1. Sr3Ti2SnO9 (P4/mmm), +3% biaxial strain in the (001) plane: SevenNet-l3i5 (machine-learned potential) strain energy 21.90 meV/atom, mean biaxial stress (tension positive) 8.669 GPa
2. IrRh2Al (P4/mmm): GGA-PBEsol minimum optical phonon frequency ω_min at the Γ point (imaginary modes negative) 123.4 1/cm
3. akimotoite (magnesium metasilicate), (0001) plane strained biaxially by -3%: GGA-PBE unit cell dimension a 4.653 Å, lattice constant c 13.92 Å, mass per unit volume 3.834 g/cc, mean distance to the closest neighbouring atom 1.806 Å, min. Si–1NN distance 1.763 Å, distance from silicon to the furthest atom in its first coordination sphere 1.825 Å; vs measured: unstrained MgSiO3 (ilmenite type, R-3): a = 4.728, c = 13.559 Å; unstrained MgSiO3 (ilmenite, R-3): density = 3.82 g/cm³ (single crystal)
4. GaAlO3 (R3c), -0.5% uniaxial strain along [1-100]: r²SCAN calculated E_g (direct) 4.818 eV; vs measured: GaAlO3 (alloy, R-3c): band gap = 6.45 eV (film, XPS energy-loss onset)
5. Al₃Pt₂ (P-3m1): GGA-PBE average DOS within approximately ±0.2 eV of the Fermi level 0.176 states/eV per atom
6. NbInP₂I₂ (P2/m): PBE+D3(BJ) (remark: doubtful) average DOS within approximately ±0.2 eV of the Fermi level 0.533 states/eV per atom
7. 24R-silicon carbide, (0001) plane strained biaxially by -0.75%: MACE-MPA-0 (machine-learned potential) strain energy 2.136 meV/atom, mean biaxial stress (tension positive) -4.365 GPa
8. Cu2O (Pn-3m), -1.5% uniaxial strain along [111]: GGA-PBE calculated band gap 0.41 eV; vs measured: unstrained Cu2O (Pn-3m): band gap = 2.17 eV (0 K)
9. Ti₃CN₂ (Cmmm): LDA (remark: doubtful: it includes the strain energy of another functional's geometry) heat of formation -1.79 eV atom⁻¹
10. perovskite cesium cadmium fluoride, (001) plane strained biaxially by -2%: r²SCAN (remark: without LO-TO splitting) top zone-centre optical mode 444 1/cm
11. AlGaNP (P3m1), under uniaxial strain of -2.4% in the [11-20] direction: PET-OMat-S (machine-learned potential) atomic volume 15.7 Å³/atom
12. ZnHgSeTe (R3m): PBE+D3(BJ) atomic volume 28.7 Å³/atom
13. NiCoV₂Si₈ (R3m), (0001) plane strained biaxially by -1%: GGA-PBE average DOS within approximately ±0.4 eV of the Fermi level 0.440 states/eV per atom, strain energy 2.739 meV/atom, mean biaxial stress (tension positive) -3.174 GPa
14. BiSnSbS₄ (R3m): LDA (remark: without LO-TO splitting) top zone-centre optical mode 266 1/cm
15. Ni₂SrAs₂ (I4/mmm), (001) plane strained biaxially by +2.4%: GGA-PBE unit cell dimension a 4.258 Å, lattice constant c 10.21 Å, mass per unit volume 6.363 g/cc, mean distance to the closest neighbouring atom 2.588 Å, min. Ni–1NN distance 2.403 Å, distance from nickel to the furthest atom in its first coordination sphere 2.403 Å; vs measured: unstrained Ni2SrAs2 (ThCr2Si2-type tetragonal, I4/mmm): a = 4.137, c = 10.188 Å (single crystal, 124 K, single-crystal x-ray diffraction)
16. TiZrBa₂O₆ (Fm-3m): GGA-PBE total-energy difference E − E_P4/mmm -10.65 meV/atom
17. indium oxide (P-3m1): r2SCAN+D4 atomic volume 12.2 Å³/atom; vs measured: In2O3 (R-3c): volume = 12.61 Å³/atom (diffraction)
18. Cu₄PtPdCo₂ (P4mm), P = 5 GPa: GGA-PBE relative volume change -2.808 %
19. MnAg₂C₂O₆ (P2₁/c): PBE+U unit cell dimension a 5.863 Å, lattice constant b 7.567 Å, lattice constant c 8.646 Å, angle β between the conventional lattice vectors a and c 106.8 deg
20. NiEuGe (P2₁/c): PBE+U maximum local spin moment 6.730 μ_B
21. PbCuCoFe (F-43m): GGA-PBE net magnetization 1.00 Bohr magnetons per atom
22. Cr₄Ru₂O₁₁ (C2/m): PBE+U maximum local spin moment 2.850 μ_B
23. wurtzite cadmium sulfide (P6₃mc), (0001) plane strained biaxially by +2%: HSE06@PBE calculated E_g (direct) 2.052 eV; vs measured: unstrained CdS (P63mc): band gap = 2.42 eV (bulk)
24. Al₂NP (P-4m2): GGA-PBE minimum optical phonon frequency ω_min at the Γ point (imaginary modes negative) 117.0 1/cm, one-third of the trace of the high-frequency dielectric tensor 7.497, static refractive index n(0) averaged over directions 2.738
25. Al₃As₂Sb (I-4m2): GGA-PBE atomic volume 25.6 Å³/atom
26. SiSn (Pmma): MACE-MPA-0 (machine-learned potential) atomic volume 27.2 Å³/atom
27. MoAl (Cmmm): PET-OMAD-S (machine-learned potential) heat of formation -0.13 eV atom⁻¹
28. HfSnSiO₆ (P2), (001) plane strained biaxially by +2%: GGA-PBE strain energy 4.216 meV/atom, mean biaxial stress (tension positive) 1.784 GPa
29. chromium nitride (I4/mmm), P = 5 GPa: GGA-PBEsol atomic volume 8.3 Å³/atom; vs measured: CrN (Fm-3m) at ambient pressure: volume = 8.92 Å³/atom (diffraction)
30. AlGaAsSb (P3m1): GGA-PBEsol unit cell dimension a 4.163 Å, lattice constant c 27.44 Å, mass per unit volume 4.732 g/cc, mean distance to the closest neighbouring atom 2.523 Å, min. As–1NN distance 2.462 Å, distance from arsenic to the furthest atom in its first coordination sphere 2.521 Å
31. Cd2BiTaO6 (R-3): MACE-MPA-0 (machine-learned potential) (remark: without LO-TO splitting) top zone-centre optical mode 698 1/cm
32. CrWSe₄ (P-6m2): GGA-PBE m_e* 1.43 m_e